First-principles data

(0001) hcp Ag surface (P6_3/mmc, #194), d_slab = 14.4 Å | DFT-PBEsol | DOS within ~0.2 eV of EF 0.306 states/eV per atom
Na4LiF5 (R-3m) | PBE+D3(BJ) | calculated largest gap near EF 6.504 eV | calculated E_gap (HOMO-LUMO) 6.504 eV
(1 1 0) cubic AlP surface, d_slab = 9.7 Å | DFT-r2SCAN | calculated smallest valence-to-conduction band gap at the same k-point 1.576 eV [experiment: bulk AlP (zincblende, F-43m): smallest direct gap 3.62 eV (300 K, excitonic gap, photoluminescence)]
ScCu3In2O6 (C2/m), neutral In interstitial, 36-atom cell | DFT-PBEsol | largest atomic shift in the host crystal 0.727 Å
(1 0 0) orthorhombic Al2Ga2InSb5 surface (Imm2, #44), d_slab = 4.5 Å | DFT-PBE | surface energy σ 0.4 J m⁻²
trigonal ordered Mg0.5Zn0.5O (P3m1, #156) | PET-OMat-S (machine-learned potential) | mean atomic volume 12 A^3/atom
(1 1 0) tetragonal VTiC2 surface (P4/mmm, #123), d_slab = 16.8 Å | DFT-PBEsol | calculated band gap 0.0 eV
monoclinic ZnHg3S2Te2 (Cm, #8) | DFT-r2SCAN | highest phonon frequency at q = 0 for the cell used in the calculation 264.5 cm⁻¹
rhombohedral ordered Li3Sb0.5As0.5 (R-3m, #166), neutral Li monovacancy (next to 1 As, 4 Li and 3 Sb), periodic cell with 32 atoms | DFT-r2SCAN (remark: doubtful) | total spin moment ms of the cell 0.000 μB | maximum local spin moment 0.000 μB
vacancy-ordered double perovskite Cs2SnCl6 (Fm-3m), (110) surface, 14.6 Å film | HSE06@PBE | calculated smallest valence-to-conduction band gap at the same k-point 4.037 eV [experiment: bulk Cs2SnCl6 (cubic vacancy-ordered double perovskite, Fm-3m): optical gap 3.97 eV (powder, UV-visible reflectance/absorption)]
2H-PbI2 (P-3m1, #164) | r²SCAN+D3(BJ) | electron effective mass 0.35 m_e
triclinic Ga6P3Sb2As (P1, #1) | DFT-r2SCAN | cell parameter a 5.705 Å | cell parameter along the b axis 7.005 Å | c-axis lattice parameter 8.084 Å
monoclinic Sn3S2 (P2_1/m, #11), 2D slab, layer count 1 | PET-OMat-S (machine-learned potential) (remark: doubtful: it includes the strain energy of another functional's geometry) | E_form -0.2 eV atom⁻¹
(0001) α-Ti surface, d_slab = 18.6 Å | RPBE | DOS within ~0.2 eV of EF 1.405 states/eV per atom
rhombohedral HgCdSeTe (R3m, #160) | HSE03 | calculated E_gap (HOMO-LUMO) 0.096 eV
orthorhombic perovskite MgGeO3 | DFT (LDA) | mean atomic volume 9 A^3/atom [experiment: MgGeO3 (C2/c): volume 10.88 Å³/atom (293 K, diffraction)]
LiGaS2, (11-20) film, about 8 Å thick (on the ordered crystal's own axes), with Se for the outermost S | DFT-PBEsol | electron affinity χ 4.1 eV
bcc Pb | DFT-PBE | DOS within ~0.4 eV of EF 0.566 states/eV per atom
orthorhombic ordered Cd0.25Zn0.75O (Amm2, #38) | MACE-MPA-0 (machine-learned potential) | bulk modulus B0 104 GPa
monoclinic ordered Ge0.1Si0.9 (Cm, #8), neutral Ge on the Si site (site 2 of 9), Ge-rich case, periodic cell with 30 atoms | MACE-MPA-0 (machine-learned potential) | formation enthalpy 0.1 eV
(1 0 0) tetragonal Fe2BaAs2 surface (I4/mmm, #139), d_slab = 7.8 Å | SevenNet-l3i5 (machine-learned potential) | surface energy σ 0.8 J m⁻²
(11-20) rhombohedral GeTe surface, d_slab = 16.6 Å | HSE06@PBE | electron affinity χ 3.9 eV [experiment: GeTe (R3m): electron affinity 4.2 eV (2e+20 carriers per cm³, from Al-Al2O3-GeTe junction, tunnelling)]
(10-11) trigonal Mg2CaSb2 surface (P-3m1, #164), d_slab = 7.1 Å | DFT-PBEsol | surface energy σ 0.8 J m⁻²
orthorhombic TiHf2CN2 (Imm2, #44), neutral C on the N site (site 2 of 2), supercell size: 30 atoms, reference: pure elements | DFT-r2SCAN (remark: doubtful: it includes the strain energy of another functional's geometry) | formation enthalpy 1.7 eV